ZrTiN2 in P-6m2 by DFT-PBEsol (remark: doubtful) => mean Fermi velocity ⟨vF⟩ 4.315 10⁵ m/s
Nb2C in P-3m1 by DFT-PBEsol (remark: doubtful) => mean Fermi velocity ⟨vF⟩ 2.804 10⁵ m/s
Pd-Ni-Ag compound PdNiAg2 in Pmmm, No. 47 by DFT-PBE => mean Fermi velocity ⟨vF⟩ 3.120 10⁵ m/s, shear modulus (VRH average) 37.45 GPa, modulus of elasticity (Hill average) 102.2 GPa, max. atomic spin moment ms 0.419 μ_B, Poisson's ratio (Voigt–Reuss–Hill average) 0.365, polycrystalline longitudinal sound velocity 4.145 km s⁻¹
Na-Th compound NaTh3 in Pm-3m, No. 221 by DFT-PBEsol (remark: doubtful) => mean Fermi velocity ⟨vF⟩ 3.415 10⁵ m/s
ZrSi in P63/mmc by DFT-PBEsol => mean Fermi velocity ⟨vF⟩ 3.980 10⁵ m/s
InAlNSb in P3m1, No. 156 by AM05 (remark: doubtful) => mean Fermi velocity ⟨vF⟩ 4.029 10⁵ m/s
CrB-type calcium monosilicide by PBE+rVV10L (remark: doubtful) => mean Fermi velocity ⟨vF⟩ 3.484 10⁵ m/s
Co-Ag-Al compound CoAgAl in I4mm, No. 107 by DFT-PBEsol => mean Fermi velocity ⟨vF⟩ 4.272 10⁵ m/s
Ag3Zn in Pm-3m by revPBE => mean Fermi velocity ⟨vF⟩ 11.93 10⁵ m/s
Co-Fe-Al compound Co2FeAl in Fm-3m, No. 225 by DFT-PBE => mean Fermi velocity ⟨vF⟩ 6.186 10⁵ m/s, max. atomic spin moment ms 2.643 μ_B; vs experiment: CoFe0.5Al0.5 (Pm-3m): ordered moment = 2.68 μB (film, 10 nm, for Fe, 300 K, XMCD sum rules)
Ag-Cu-Al compound AgCuAl2 in P4mm, No. 99 by DFT-PBEsol (remark: doubtful) => mean Fermi velocity ⟨vF⟩ 7.717 10⁵ m/s
L10 NiCu by DFT-PBEsol => mean Fermi velocity ⟨vF⟩ 2.836 10⁵ m/s
L12 Pt3Cd by vdW-DF-C09 (remark: doubtful) => mean Fermi velocity ⟨vF⟩ 3.972 10⁵ m/s
indium monotelluride (InTe) in P6_3/mmc, No. 194 by DFT-PBE (remark: doubtful) => mean Fermi velocity ⟨vF⟩ 6.967 10⁵ m/s
indium (In) in P6_3/mmc, No. 194 by revPBE (remark: doubtful) => mean Fermi velocity ⟨vF⟩ 9.683 10⁵ m/s
GaAlSb2 in Cm by DFT-PBE (remark: doubtful) => mean Fermi velocity ⟨vF⟩ 8.717 10⁵ m/s